First-principles data

PBE predicts that Rh2VGe in I4/mmm, no. 139 has a mean atomic volume of 13.9 Å³/atom.

r2SCAN gives BaCuSi in P63/mmc a mean atomic volume of 25.1 Å³/atom.

r2SCAN+rVV10 predicts that antimony trisulfide (Sb2S3) in P21, no. 4 has a mean atomic volume of 27.5 Å³/atom. Experimentally, Sb2S3 (Pnma) has a volume of 24.36 Å³/atom (diffraction).

HSE06 predicts that PbLuO2Cl in P21/m has a mean atomic volume of 19.6 Å³/atom.